Computed values

At the r2SCAN level, CaZrPbO₅ (space group P1̄) (-1.2% uniaxial strain along [100]) shows an atomic volume of 14.1 Å3/atom.
At the r2SCAN+rVV10 level, Mn₂FePd (space group Pmm2) (at 4 GPa) (remark: doubtful: the cells may be in different spin or electronic states, so their differences needn't come from the stated change) shows an atomic volume of 14.0 Å3/atom.
At the HSE06 level, Al₂In₂PAs₃ (space group C2/m) shows an atomic volume of 19.9 Å3/atom.
At the HSE06+D3 level, CaMgAsCl (space group R3̄m) (at 1.5 GPa) shows an atomic volume of 23.5 Å3/atom.
At the MACE-MPA-0 (machine-learned potential) level, Na₃H₂F (space group Immm) (at 1.5 GPa) shows an atomic volume of 13.0 Å3/atom.
According to r2SCAN-L, Mo₄B₂SnGe (space group P6̄m2) has an atomic volume of 14.4 Å3/atom.
At the r2SCAN level, BaCaMgTe₃ (space group Cmcm) (+1.5% biaxial strain in the (100) plane) shows an atomic volume of 35.7 Å3/atom.
At the vdW-DF-C09 level, MgZr₂Sn (space group P4/mmm) shows an atomic volume of 21.2 Å3/atom.
According to SG4, V₂Ni₄Al₃Ga₃ (space group I4/mmm) has an atomic volume of 12.5 Å3/atom.
According to PET-OMAD-S (machine-learned potential), Ru₇Rh (space group P6̄m2) has an atomic volume of 13.3 Å3/atom.
At the HSE06+D3(BJ) level, AlPSe₃ (space group C2/m) shows an atomic volume of 24.0 Å3/atom.
According to BEEF-vdW, HfZrCN (space group Pmn2₁) has an atomic volume of 13.0 Å3/atom.
At the r2SCAN level, CdO (space group F4̄3m) (at 3 GPa) shows an atomic volume of 16.1 Å3/atom. When CdO (Fm-3m) at ambient pressure is measured, the volume is 12.94 Å³/atom (diffraction).
According to vdW-DF-cx, CaCdF₄ (space group P4/mmm) has an atomic volume of 13.2 Å3/atom.
According to PBEsol, In3Al2P4Sb (space group Imm2) (+0.8% uniaxial strain along [100]) has an atomic volume of 25.0 Å3/atom.
According to PET-OMAD-S+D3(BJ) (machine-learned potential), SiS₂ (space group P4₂/nmc) has an atomic volume of 19.3 Å3/atom. Experiment gives SiS2 (I-42d) a volume of 21.34 Å³/atom (diffraction).